| Compound | Symmetry | Case | Functional | Result | experimental value |
|---|---|---|---|---|---|
| MgScCu2 | Fm-3m | - | SevenNet-l3i5 (machine-learned potential) | volume 16 Å³/atom | - |
| Zr$_2$Si$_2$TeSe | No. 99 | -2% biaxial strain parallel to (110) | LAK | density of states within about 0.2 eV of the Fermi level 0.113 states/eV per atom | - |
| Ca$_2$SnGeS$_4$ | No. 10 | constrained to the Ca$_2$SnGeSe$_4$ lattice | B3LYP | calculated smallest direct gap 2.407 eV | - |
| CaCdLaAg | P4mm | - | HSE06 | density of states within about 0.2 eV of the Fermi level 0.535 states/eV per atom; mean Fermi velocity 4.587 10⁵ m/s; shear modulus (Hill average) 18.43 GPa; Young's modulus (Hill average) 47.49 GPa; elastic constant C11 50.44 GPa; elastic constant C12 30.98 GPa | - |
| Na3AuSe2 | R-3c | - | WC | hole mass (harmonic mean over directions) 1.018 m_e; shear modulus (Hill average) 12.28 GPa; Young's modulus (Hill average) 31.79 GPa; elastic constant C11 36.17 GPa; elastic constant C12 17.50 GPa | - |
| Zr$_2$PdSi$_2$ | No. 71 | - | r2SCAN | energy of formation -1.0 eV/atom | - |
| Ag$_2$Al$_2$S$_3$Se | No. 5 | - | PBEsol | volume 21 Å³/atom | - |
| anorpiment (As$_2$S$_3$) | No. 2 | - | PET-OMat-S+D3(BJ) (machine-learned potential) | volume 24 Å³/atom | volume 24.42 Å³/atom (diffraction) |